Simulation summary

LDA gives VPd3 (Pm-3m, No. 221) (remark: doubtful: it includes the strain energy of another functional's geometry) a formation energy of -0.2 eV per atom. PBE predicts that MgGeZn2O4 (P3m1, No. 156) has a hole mass (harmonic mean over directions) of 2.667 m_e. PBE gives face-centered cubic Co a density of states within about 0.2 eV of the Fermi level of 1.189 states/eV per atom, a mean Fermi velocity of 3.695 10⁵ m/s, a spin polarisation near the Fermi level of -74.44 %, a shear modulus (Hill average) of 101.1 GPa, a Young's modulus (Hill average) of 261.5 GPa and an elastic constant C11 of 291.3 GPa. Experiment gives it a Young's modulus of 199.7 GPa (β (fcc), 298 K) and a C11 of 225 GPa (298 K). Experiment gives Co (ε, hexagonal, P63/mmc) a shear modulus of 76 GPa. r²SCAN predicts that Ti3CN2 (Immm, No. 71) ((010) biaxial strain, ε = +1.2%) has a lattice constant a of 3.053 Å, a lattice constant b of 4.240 Å, a lattice constant c of 9.186 Å, a density of 5.127 g/cm³, a mean distance to the nearest neighbour of 2.120 Å and a shortest distance from C to its first shell of neighbours of 2.120 Å.